| crystal | space group | functional | remark | volume [Å³ per atom] | experimental value |
|---|---|---|---|---|---|
| P<sub>8</sub>Se<sub>11</sub>S | P1, No. 1 | rev-vdW-DF2 | doubtful: it relaxed to a cell whose proportions differ from the given one's by over 8% | 24.0 | - |
| Ag<sub>4</sub>Cl<sub>2</sub>IBr | I-4, No. 82 | GFN1-xTB (tight binding) | - | 30.7 | - |
| Cs2MoOBr5 | I4mm | HSE06 | - | 36.2 | - |
| La2Cu5Au | Amm2 | PBEsol | - | 18.8 | - |
| Mg-Sc-Cu compound MgSc<sub>5</sub>Cu<sub>6</sub> | Immm, No. 71 | PET-OMat-S (machine-learned potential) | - | 17.0 | - |
| TiNb2Mn3 | P4/mmm | PET-OMat-S (machine-learned potential) | - | 14.1 | - |
| Sn<sub>2</sub>S<sub>3</sub>Se | Cm, No. 8 | PET-MAD-S 1.6+D3(BJ) (machine-learned potential) | - | 23.7 | - |
| TaHf<sub>3</sub>S<sub>2</sub>Te<sub>3</sub>Se<sub>3</sub> | Pm, No. 6 | LDA | - | 23.9 | - |
| La2Pd2SiGe3 | Amm2 | PBEsol | - | 20.2 | - |
| Fe-Pd-Ni compound FePdNi | I4mm, No. 107 | PBEsol | - | 12.2 | - |
| BiSr<sub>3</sub>Ba<sub>3</sub>Sb<sub>2</sub>Cl<sub>3</sub> | Cm, No. 8 | PET-MAD-S 1.6 (machine-learned potential) | - | 38.1 | - |
| Co<sub>8</sub>ZnCdSi<sub>6</sub> (cobalt zinc cadmium silicide) | R3, No. 146 | PBEsol | - | 11.3 | - |
| ScZnIn | P-62m | r2SCAN | - | 19.7 | - |
| YCuS2 | P212121 | r2SCAN | - | 20.0 | YCuS2 (Pnma): volume = 21.06 Å³/atom (diffraction) |
| Sr-Y-Pb compound SrYPb<sub>6</sub> | Fm-3m, No. 225 | PET-OMAD-S (machine-learned potential) | - | 28.9 | - |
| In3Ga2P5 | Imm2 | r2SCAN+D3(BJ)-ATM | - | 23.2 | - |
| W-Mn-Fe-Al compound WMnFeAl | F-43m, No. 216 | PBEsol | - | 12.2 | - |
| Mn-Co-Al compound MnCo<sub>3</sub>Al<sub>2</sub> | P4/mmm, No. 123 | r2SCAN | - | 11.5 | - |
| Ge<sub>4</sub>Si | C2/m, No. 12 | PET-OMat-S (machine-learned potential) | - | 23.1 | - |
| PdCuO<sub>2</sub> (palladium copper oxide) | R-3m, No. 166 | r2SCAN | doubtful: a missing or small moment may come from starting with too little spin, or none | 11.1 | - |
| TiHfSi<sub>2</sub>O<sub>8</sub> | Imm2, No. 44 | SevenNet-0 (machine-learned potential) | - | 9.8 | - |
| ScNbSi (scandium niobium silicide) | P4/nmm, No. 129 | r2SCAN | - | 18.6 | - |
| MnPdNi4 | P-1 | PBEsol | - | 11.5 | - |
| Sn<sub>4</sub>S<sub>4</sub>TeSe<sub>3</sub> | Pm, No. 6 | rev-vdW-DF2 | - | 25.6 | - |
| Cr-Co-Ir compound Cr<sub>9</sub>Co<sub>2</sub>Ir | Immm, No. 71 | MACE-MPA-0 (machine-learned potential) | - | 11.8 | - |
| Pt3Sn2SeS9 | Cm | MACE-MPA-0+D3(BJ) (machine-learned potential) | - | 20.4 | - |
| NbCoSi | P-62m | MACE-MPA-0 (machine-learned potential) | - | 13.4 | - |
| Ga<sub>2</sub>In<sub>2</sub>Se<sub>3</sub>Te | Pm, No. 6 | MACE-MPA-0+D3(BJ) (machine-learned potential) | - | 28.3 | - |
| Nb8Ru | I4/mmm | PBEsol | - | 16.9 | - |
| AlIn<sub>2</sub>GaN<sub>4</sub> (aluminum indium gallium nitride) | I-4, No. 82 | PBEsol | - | 13.0 | - |
| Al<sub>5</sub>N<sub>2</sub>PAs<sub>2</sub> | Imm2, No. 44 | SevenNet-l3i5 (machine-learned potential) | - | 16.6 | - |
| Cr-Pd-Au compound CrPd<sub>2</sub>Au<sub>6</sub> | C2/m, No. 12 | PBEsol | not the ground state | 16.1 | - |